| formula | symmetry | system | method | remark | result | experiment |
|---|---|---|---|---|---|---|
| chalcopyrite ZnSiP2 | I-42d | - | N12 | - | hole effective mass (harmonic mean over directions) 0.309 m_0 | hole mass 0.4 m_e (300 K, Hall effect) |
| ordered Rb0.5K0.5CO | Cmcm, no. 63 | +1.5% uniaxial strain along [010] | HSE06 | - | lattice parameter along the a axis 5.756 Å; unit-cell parameter b 13.16 Å; c-axis length 5.744 Å; ρ 2.757 g/cm3; mean nearest-neighbor separation 1.769 Å; minimum distance from O to its nearest neighbors 1.299 Å | - |
| gamma′-Ni3Al | Pm-3m, no. 221 | +1% biaxial strain in the (001) plane | HSE06 | - | density of electronic states g(E) within roughly 0.2 eV on either side of the Fermi level 0.217 states/eV per atom; spin polarization near E_F 17.63 %; largest local spin magnetic moment μ_spin 0.575 μB | unstrained Ni3Al (cubic Cu3Au type (L1_2), Pm-3m): ordered moment 0.075 μB (for Ni, magnetisation) |
| MoTlOCl4 | C2, no. 5 | +1% uniaxial strain along [001] | r2SCAN+rVV10 | - | lattice parameter along the a axis 11.78 Å; unit-cell parameter b 4.014 Å; c-axis length 7.415 Å; ρ 4.620 g/cm3; mean nearest-neighbor separation 2.291 Å; minimum distance from O to its nearest neighbors 1.696 Å | - |
| BaCuSO | Pmmm, no. 47 | - | AM05 | - | formation energy from the elements -1.2 eV/atom | - |
| PdPt3Si4 | P-1, no. 2 | -4.5% uniaxial strain along [100], other dimensions held | SevenNet-0 (machine-learned potential) | - | E_strained − E_unstrained 20.79 meV per atom; longitudinal stress in uniaxial tension (+) or compression (−) -10.32 GPa | - |
| NaMgSb | P4/nmm, no. 129 | +1% uniaxial strain along [110] | GGA-PBEsol | - | lowest q = 0 optical phonon frequency ν_opt (minus sign if imaginary) 73.43 1/cm | - |
| TiCoSi | Pnma, no. 62 | at 2 GPa | LDA | - | calculated VBM–CBM gap 0.0 eV | - |
| ZrAuGa | P63/mmc, no. 194 | - | HSE06 | - | formation energy from the elements -0.6 eV/atom | - |
| Ni7Pd9 | I4/mmm, no. 139 | - | HSE06 | doubtful: the run may have ended in a false, metastable or unconverged electronic or spin state | formation energy from the elements -0.2 eV/atom | - |
| SrMg2InGe | I4mm, no. 107 | at 1.5 GPa | optB88-vdW | - | density of electronic states g(E) within roughly 0.2 eV on either side of the Fermi level 0.262 states/eV per atom | - |
| HfTiNbPb | P4mm, no. 99 | - | HSE06 | - | Debye temperature from elastic constants 279.8 K | - |
| Pd9NiAg2 | P4/mmm, no. 123 | -3% biaxial strain in the (001) plane, other dimensions held | r²SCAN | doubtful: the k-mesh, or the interpolation on it, may be too coarse | largest local spin magnetic moment μ_spin 1.018 μB | - |
| Ba5P4 | Cmce, no. 64 | - | HSE06 | - | calculated VBM–CBM gap 1.6 eV | - |
| V3Pd2Pt | P4/mmm, no. 123 | +1.6% uniaxial strain along [110] | r²SCAN | - | lattice parameter along the a axis 2.682 Å; c-axis length 11.66 Å; ρ 11.10 g/cm3; mean nearest-neighbor separation 2.682 Å; minimum distance from V to its nearest neighbors 2.682 Å; distance from vanadium to the furthest atom in its first coordination sphere 2.736 Å | - |
| VSn3S5Se3 | Cm, no. 8 | - | r²SCAN | - | ρ 4.626 g/cm3; mean nearest-neighbor separation 2.508 Å; lattice parameter along the a axis 12.57 Å; unit-cell parameter b 7.643 Å; c-axis length 7.259 Å; cell angle beta (conventional cell) 124.1 degrees | - |
| GeZrO3 | Pm-3m, no. 221 | - | HSE06 | - | mean atomic volume 14 Å³ per atom | - |
| Ba3FeSn2O9 | P-3m1, no. 164 | at 10 GPa | LDA+U | - | net spin moment 0.3 Bohr magnetons per atom | - |
| Cs2NaBi | P63/mmc, no. 194 | - | r2SCAN+D4 | - | effective mass of electrons 0.14 m_0 | - |
| Li2GeTe3 | P1, no. 1 | - | WC | doubtful | hole effective mass (harmonic mean over directions) 0.809 m_0 | - |
| Ru2AgCu5 | P3m1 | +1.5% uniaxial strain along [0001] | r²SCAN | - | average transverse strain -0.329 % | - |
| BaLa2Ir | R-3m, no. 166 | - | vdW-DF-cx | - | mean atomic volume 37 Å³ per atom | - |
| MnCo4Ga3 | P4/mmm, no. 123 | - | PET-OMat-S (machine-learned potential) | - | lowest q = 0 optical phonon frequency ν_opt (minus sign if imaginary) 95.57 1/cm | - |
| AgSnAs | C2, no. 5 | on the lattice of AuSnAs | GGA-PBEsol | - | density of electronic states g(E) within roughly 0.2 eV on either side of the Fermi level 0.236 states/eV per atom | - |
| C3H9Br2ITe | C2/c, no. 15 | - | GGA-PBEsol | - | mean atomic volume 17 Å³ per atom | - |
| ordered Ga0.5Al0.5P0.5As0.5 | P3m1, no. 156 | +1.5% biaxial strain in the (0001) plane | MS2 | - | hole effective mass (harmonic mean over directions) 0.221 m_0; E_strained − E_unstrained 5.375 meV per atom; avg. in-plane stress (+ = tension) 2.687 GPa | - |
| fluorite-type NiSi2 | - | -1.5% biaxial strain in the (001) plane | GFN1-xTB (tight binding) | without LO-TO splitting | highest-frequency Γ mode without LO–TO splitting 208 1/cm | - |
| TiTaRe3 | Fmm2, no. 42 | - | mBEEF | - | density of electronic states g(E) within roughly 0.2 eV on either side of the Fermi level 0.610 states/eV per atom | - |
| Tl4CdHgSi2Se8 | P-42m | - | HSE06 | - | strong optical absorption onset E_onset at 10 μm⁻¹ 2.429 eV; reflectivity at 589 nm 29.51 %; n at 589 nm 3.372; n at 193 nm 1.826; extinction coefficient at 193 nm 1.994 | - |
| MnIr3 | Cmcm | - | GGA-PBEsol | - | mean atomic volume 13 Å³ per atom | - |
| TaHf7N4 | P3m1, no. 156 | - | HSE06 | - | calculated VBM–CBM gap 0.0 eV | - |
| Nb2V2Si4As3P | I4mm | - | r²SCAN | - | formation energy from the elements -0.6 eV/atom | - |